Calculated properties

When half-Heusler MgAuSn in F-43m, cubic is calculated with DFT-PBEsol, the mean atomic volume is 22.1 Å3/atom. When MgAuSn (F-43m) is measured, the volume is 21.95 Å³/atom (diffraction).

When monoclinic VBO4 in P21, monoclinic is calculated with DFT-r2SCAN, the mean atomic volume is 13.9 Å3/atom.